Computed values

cubic AlNiCoRu (F-43m, No. 216), (110) face, 4.1 Å thick / DFT (PBEsol) / surface energy per unit area 2.25 J/m^2
hexagonal La2SSe2 (P-6m2, No. 187), neutral point defect V_Se, 35 atoms per supercell / DFT (PBE) / total spin moment ms of the cell 2 Bohr magnetons / largest single-site spin moment (m_max) 0.111 Bohr magnetons
Zn2GeP2Cl2 (C2), sheet, 1 layer / PBEsol+D3(BJ) / calculated E_gap 1.09 eV
trigonal GaInN2 (P3m1, No. 156), (11-20) face, 8.3 Å thick / DFT-LDA / E_vac − E_CBM 4.90 eV
Al, film with its surfaces parallel to the (111) planes, ca. 9 Å thick, outermost aluminum exchanged for indium / DFT (PBEsol) (remark: doubtful) / N(E) within ~0.2 eV of EF 0.364 states/eV per atom
trigonal Te (P3_121, No. 152), (0001) face, 10.0 Å thick / HSE06+D3(BJ) / vacuum work function 4.68 eV; vs experiment: Te (P3121): work function 5 eV (photoelectric)
monoclinic Al4Ni3 (C2/m, No. 12) / EAM (force field) / average volume per atom 13.9 Å^3/atom
Hf2ZrS6 (R-3) / PBE+D3(BJ) / lattice parameter a 6.252 Å / c 17.23 Å
trigonal Ni3MgCa2H9 (P-3m1, No. 164) / SCAN / N(E) within ~0.4 eV of EF 0.141 states/eV per atom / excess enthalpy over a mechanical mixture of R-3m CaNiH3 and R-3m MgNiH3 4.641 meV/atom
monoclinic Sb2SeTe2 (Cm, No. 8), (010) face, 6.3 Å thick / RPBE+D3 / vacuum work function 4.31 eV
trigonal Si3Ge5 (P3m1, No. 156), point defect P_Ge (site 3 of 5), 20% P substitution / HSE06 hybrid DFT / calculated electronic gap between occupied and empty levels 0.000 eV
Rb2PdC2 (P-3m1) / DFT (PBE) / average volume per atom 27.2 Å^3/atom; vs experiment: volume 26.30 Å³/atom (diffraction)
FeB-type HfSi, (100) face, 6.8 Å thick / r2SCAN meta-GGA / vacuum work function 2.77 eV
CuPt-ordered Ga2PAs, (11-20) face, 3.9 Å thick / HSEsol / calculated E_gap 2.35 eV; vs experiment: bulk Ga2PAs (alloy, F-43m): band gap 2.0 eV (300 K)
rhombohedral Si2CGe (R3m, No. 160), (11-20) face, 6.7 Å thick / r2SCAN meta-GGA / vacuum work function 4.64 eV
monoclinic SnZrTe4 (P2/m, No. 10), two-dimensional (2D) nanosheet, 2 layers thick / PBE+D3(BJ) / nearest-neighbor distance averaged over all atoms 2.901 Å / out-of-plane distance between the outermost atoms 10.24 Å / mean spacing of neighbouring layers 6.618 Å